Calculated properties

| Compound | Space group | Case | Theory | Remark | Result | experimental value |
|---|---|---|---|---|---|---|
| WSeS | Cm | - | PET-OMat-S+D3(BJ) (machine-learned potential) | - | atomic volume 19 Å^3/atom | - |
| indium monoarsenide (InAs) | - | film with its surfaces parallel to the (110) planes, about 9 Å thick, with N for the outermost As | HSE06@PBE | - | electron affinity 5.1 eV | - |
| BaAl₄(100) surface | I4/mmm | 9.0 Å film | GGA-PBEsol | - | work function φ 3.5 eV | - |
| InAlS₃ | R32 | - | HSE06@PBE | - | calculated VBM–CBM gap 2.5 eV | - |
| Sn3S2Se4 | Cm | sheet, 2 layers | DFT-LDA | doubtful | CBM effective mass 0.31 m₀ | - |
| BaSrBi(010) surface | Imm2 | 8.0 Å film | GGA-PBE | - | work function φ 2.7 eV | - |
| LaTiGe₂ | Cmcm | - | GGA-PBEsol | - | a-axis lattice constant 4.196 Å; b 19.31 Å; c lattice constant 4.149 Å | - |
| Ba₂ZrSnO₆ | I4/m | neutral copper interstitial, 30-atom cell | GGA-PBE | - | displacement d_max of the most displaced host atom 0.997 Å | - |
| RuFe2Ni3 | P4/mmm | (110) surface, 3.5 Å film | GGA-PBEsol | - | work function φ 4.8 eV | - |
| antifluorite Mg2Ge | Fm-3m | (111) surface, 14.7 Å film | SCAN | - | ionization potential 3.3 eV | - |
| ordered Ti₀.₅Zr₀.₅O₂ | P2₁/c | - | HSE06 hybrid DFT | - | calculated VBM–CBM gap 3.7 eV | Ti0.5Zr0.5O2 (alloy, Pbcn): band gap = 3.65 eV (diffuse reflectance at room temperature) |
| WGeSi(110) surface | I4mm | 6.9 Å film | GGA-PBE | - | E_surf 1.9 J/m^2 | - |
| MgCd₅Te₆ | P3m1 | - | r2SCAN+D4 | - | calculated max. energy gap near EF 1.387 eV; calculated occupied-unoccupied gap 1.387 eV | - |
| TiNbGeSi₃(100) surface | C2 | 8.4 Å film | GGA-PBE | - | work function φ 4.3 eV | - |
| Mg₃Au(0001) surface | P6₃/mmc | 8.5 Å film | PET-MAD-S 1.6 (machine-learned potential) | - | E_surf 0.9 J/m^2 | - |
| WSiO₄(110) surface | I4₁md | 6.5 Å film | GGA-PBE | doubtful: it includes the strain energy of another functional's geometry | E_surf 1.1 J/m^2 | - |
| Al₂NP(112̄0) surface | R3m | 3.4 Å film | PW91 | - | E_surf 0.5 J/m^2 | - |
| TiNbB₂ | Amm2 | titanium-site magnesium, 1 in 7 | MACE-MPA-0 (machine-learned potential) | - | substitution energy 2.5 eV | - |
| ZrPI | P3m1 | sheet, 1 layer | AM05 | doubtful: it includes the strain energy of another functional's geometry | formation energy -0.9 eV atom⁻¹ | - |
| PtCu₅(010) surface | Cmmm | 16.1 Å film | r2SCAN meta-GGA | doubtful: the k-mesh, or the interpolation on it, may be too coarse | density of states N(E) averaged over approximately EF ± 0.2 eV 0.333 states/eV per atom | - |
| wurtzite AlN | P63mc | (10-10) surface, 10.7 Å film | HSE06@PBE | - | electron affinity 2.6 eV | AlN (wurtzite, P63mc): electron affinity = 1.9 eV (298 K) |
| 3C-gallium monophosphide(110) surface | - | 7.8 Å film | LAK | doubtful: it includes the strain energy of another functional's geometry | E_surf 0.9 J/m^2 | surface energy = 1.9 J/m² (zinc-blende, (110) face) |
| InGa2Al3As5P | Cm | - | r2SCAN meta-GGA | - | atomic volume 23 Å^3/atom | - |
| TiNiCu(110) surface | I4mm | 10.8 Å film | DFT-LDA | - | E_surf 2.1 J/m^2 | - |
| CeCu2Ge2 | I4/mmm | (100) surface, 4.2 Å film | GGA-PBE | doubtful | vertical distance between the film's topmost and bottommost nuclei 2.429 Å | - |
| EuZn2PAs | P3m1 | (11-20) surface, 8.2 Å film | GGA-PBEsol | - | total magnetic moment per atom 1.4 μB per atom | - |
| Rh | - | (001) film, about 12 Å thick | PBE+SOC | - | density of states N(E) averaged over approximately EF ± 0.2 eV 1.533 states/eV per atom | - |
| CuBiSCl2 | Cmcm | I substituting for S, 1 in 6 | PBEsol+D3(BJ) | doubtful: it includes the strain energy of another functional's geometry | substitution energy 1.0 eV | - |
| Ta₂TiC₃ | I4/mmm | titanium-site manganese, 1 in 5 | SevenNet-l3i5 (machine-learned potential) | - | substitution energy 3.1 eV | - |
| FeTeS(100) surface | Pmn2₁ | 5.4 Å film | GGA-PBEsol | doubtful | calculated VBM–CBM gap 0.0 eV | - |
| ordered In₀.₇₅Al₀.₂₅P₀.₇₅Sb₀.₂₅ | Aem2 | - | PET-MAD-S 1.6 (machine-learned potential) | - | G_VRH 29.96 GPa; aggregate Young's modulus Y (VRH) 77.24 GPa; Γ-point frequency of the computational cell's topmost phonon branch 409.2 cm^-1 | - |
| ordered Mg₀.₈Zn₀.₂O | C2/m | neutral vacancy on the oxygen sublattice (next to 4 Mg and 2 Zn), 30-atom cell | HSE06@PBE | - | calculated max. energy gap near EF 3.938 eV; calculated occupied-unoccupied gap 3.938 eV | - |